Calculated properties

Co2FeGa4 (space group I4/mmm)
functional: DFT-r2SCAN
electric field gradient (EFG) Vzz at iron nuclei: -1.20 ×10²¹ V/m²
Fe-site field-gradient asymmetry parameter: 0.00
electric field gradient (EFG) Vzz at cobalt nuclei: -3.06 ×10²¹ V/m²
Co-site field-gradient asymmetry parameter: 0.54
magnitude of e²qQ/h at the Co site: 31.1 MHz
highest Co NQR frequency: 6.46 MHz

LaMg8Zn4 (space group I4/mmm)
functional: DFT-r2SCAN
remark: metallic, and in good metals electrons carry most of the heat
electronic thermal conductivity κe at 300 K estimated using the Wiedemann-Franz law: 51 W m-1 K-1
bulk-to-shear modulus ratio: 1.29
longitudinal sound velocity: 5.29 km/s
transverse elastic wave velocity vt: 3.27 km/s
Debye velocity: 3.61 km/s
Debye characteristic temperature: 393 K
minimum lattice thermal conductivity: 0.88 W m-1 K-1

GaPd2Y (space group Pnma)
functional: DFT-r2SCAN
imaginary part of the dielectric constant due to interband transitions at 0.5 eV: 53
imaginary part of the dielectric constant due to interband transitions at 0.75 eV: 35
imaginary part of the dielectric constant due to interband transitions at 1 eV: 33
imaginary part of the dielectric constant due to interband transitions at 1.25 eV: 26
imaginary part of the dielectric constant due to interband transitions at 1.5 eV: 22
imaginary part of the dielectric constant due to interband transitions at 2 eV: 18

Li2S3Te (space group P21/c)
functional: DFT-HSE06
theoretical band gap: 1.80 eV
measured: optical gap = 1.95 eV (at an unstated temperature, from the optical absorption spectrum)

AgHfNTi2 (space group P4/mmm)
functional: DFT-r2SCAN
maximum ρλ over the transport axes: 39.7 ×10⁻¹⁶ Ω m²

AgTeO4 (space group P21/c)
functional: DFT-r2SCAN
elastic stiffness constant C11: 157 GPa
elastic stiffness constant C12: 76.2 GPa
elastic stiffness constant C13: 85.0 GPa
elastic stiffness constant C22: 209 GPa
elastic stiffness constant C23: 122 GPa
elastic stiffness constant C33: 330 GPa

Br2I4Rb2Zr (space group I4/mmm)
functional: DFT-HSE06
theoretical min. direct gap: 2.65 eV
theoretical Eg (with SOC): 2.49 eV
theoretical direct gap Eg,dir with spin-orbit coupling included: 2.49 eV

BaLa2Se4 (space group Cmcm)
functional: DFT-HSE06
theoretical band gap: 1.99 eV

CaGe2NbO7 (space group C2)
functional: r²SCAN shifted to the HSE06 gap
theoretical absorption threshold measured from the band-gap energy: 0.04 eV
energy at which direct absorption first reaches 10 per micrometre: 2.25 eV
coefficient of direct absorption for 589 nm light: 0.00 per μm
ideal PCE at 0.5 μm absorber thickness (direct transitions only): 11.7 %

Cu2V (space group I4/mmm)
functional: DFT-r2SCAN
magnitude of e²qQ/h at the Cu site: 1.42 MHz
highest Cu NQR frequency: 0.709 MHz

CrRu3 (space group P63/mmc)
functional: DFT-r2SCAN
ε′(633 nm): 14
optical dielectric constant (imaginary part, 633 nm): 56

H4HfLu (space group P4/mmm)
functional: DFT-r2SCAN
atomic volume: 9.4 Å3/atom